formula & space group & case & method & remark & result & measured \\
\hline
AgLi2LaP2 & P-3m1 & - & r²SCAN & - & calculated E_g^dir 0.739 eV & - \\
FeSi-type RuGe & - & +1% uniaxial strain along [110], other dimensions held & WC & doubtful: the gap is so narrow that the bands may be crossed or inverted & calculated E_g^dir 0.207 eV & unstrained RuGe (B20 cubic, P213): band gap = 0.15 eV (ceramic, electrical resistivity) \\
BSi2P & I-42d & at 2 GPa & DD-r²SCANH & - & calculated E_g^dir 0.961 eV & - \\
InGa3N4 & Pmm2 & - & TASK & - & calculated E_g^dir 1.810 eV & In0.25Ga0.75N (alloy, wurtzite, P63mc): band gap = 2.71 eV (film, spectroscopic ellipsometry) \\
Ca2GeTe2F2 & P-4m2 & - & SCAN+rVV10 & - & calculated E_g^dir 1.686 eV & - \\
α-GeSe & Pnma & -0.5% uniaxial strain along [010] & sX-LDA & - & calculated E_g^dir 1.094 eV & unstrained GeSe (Pnma): smallest direct gap = 1.15 eV (single crystal, room-temperature absorption) \\
Ga4PAs3 & Pm & on the lattice of Al4PAs3 & r²SCAN+D3(BJ) & - & calculated E_g^dir 1.149 eV & Ga4PAs3 (alloy, F-43m): band gap = 1.72 eV (film, photoluminescence) \\
Ba3Hf2PbO9 & P-3m1 & - & HSE & - & calculated E_g^dir 4.868 eV & - \\
InAl2N3 & P3m1 & +2.25% biaxial strain in the (10-10) plane & HSE & - & calculated E_g^dir 1.870 eV & - \\
Ag2MgHgF6 & R3 & on the lattice of Na2MgHgF6 & DD-PBE0 & - & calculated E_g^dir 4.995 eV & - \\
Rb2SCl6 & Fm-3m & +1% uniaxial strain along [111] & B1WC & - & calculated E_g^dir 3.267 eV & - \\
BaSiTeO6 & P-6c2 & - & HSE & - & calculated E_g^dir 5.487 eV & - \\
1T-SnSe2 & P-3m1 & - & DD-r²SCANH & - & calculated E_g^dir 2.004 eV & smallest direct gap = 1.62 eV (CdI2 type, single crystal, 300 K, forbidden direct transitions, optical absorption edge) \\
LiYNiSi & F-43m & - & HSE & - & calculated E_g^dir 1.264 eV & - \\
SnGeO2 & P4/nmm & +1% uniaxial strain along [100] & rev-vdW-DF2 & - & calculated E_g^dir 1.934 eV & - \\
GaAlSb2 & R3m & - & B3PW91 & - & calculated E_g^dir 1.234 eV & - \\
Mg3CdS4 & Cmmm & - & TPSS & - & calculated E_g^dir 1.891 eV & - \\
GaAlN2 & P4/nmm & - & GGA-PBEsol & - & calculated E_g^dir 2.220 eV & - \\
GeS2 & P42/nmc & - & r²SCAN+D3(BJ) & - & calculated E_g^dir 1.788 eV & - \\
thortveitite (Sc2Si2O7) & C2/m & -1.2% biaxial strain in the (001) plane & HSE & - & calculated E_g^dir 6.631 eV & - \\
AgInTe2O8 & C2/m & on the lattice of AgInSe2O8 & r²SCAN & - & calculated E_g^dir 0.503 eV & - \\
Pb4CdSTe4 & R-3m & +1.6% biaxial strain in the (0001) plane & r²SCAN+SOC & - & calculated E_g^dir 0.233 eV & - \\
zinc-blende SiGe & - & +1.5% biaxial strain in the (111) plane, other dimensions held & mTASK & - & calculated E_g^dir 2.682 eV & - \\
HfPtSe3Te & P3m1 & +1.5% biaxial strain in the (0001) plane, other dimensions held & optB88-vdW & doubtful: the gap is so narrow that the bands may be crossed or inverted & calculated E_g^dir 0.681 eV & - \\
ScInN2 & R-3m & at 6 GPa & GGA-PBEsol & - & calculated E_g^dir 2.830 eV & - \\
MgSe & P42/mnm & - & HSE & - & calculated E_g^dir 3.605 eV & MgSe (zinc blende, F-43m): band gap = 4.05 eV (300 K) \\
GeSi5C6 & P31m & on the lattice of SnSi5C6 & GFN1-xTB (tight binding) & - & calculated E_g^dir 2.835 eV & - \\
MgZn4S5 & R3m & on the lattice of MgCd4S5 & B1WC & - & calculated E_g^dir 2.379 eV & - \\
CaAgAsO4 & Cmcm & - & HSE & - & calculated E_g^dir 4.131 eV & - \\
AgGaTe2 & I-42d & +3.6% shear strain between [100] and [001] & DD-RSH-CAM & - & calculated E_g^dir 1.293 eV & unstrained AgGaTe2 (chalcopyrite, I-42d): band gap = 1.35 eV \\
Rb2HfCl4Br2 & I4/mmm & - & HSE & - & calculated E_g^dir 4.872 eV & - \\
LiNb3O8 & C2/c & - & HISS & - & calculated E_g^dir 5.355 eV; direction-averaged hole mass m_h (harmonic mean) 1.858 m_0 & LiNb3O8 (P21/c): band gap = 3.89 eV (powder, optical absorption edge) \\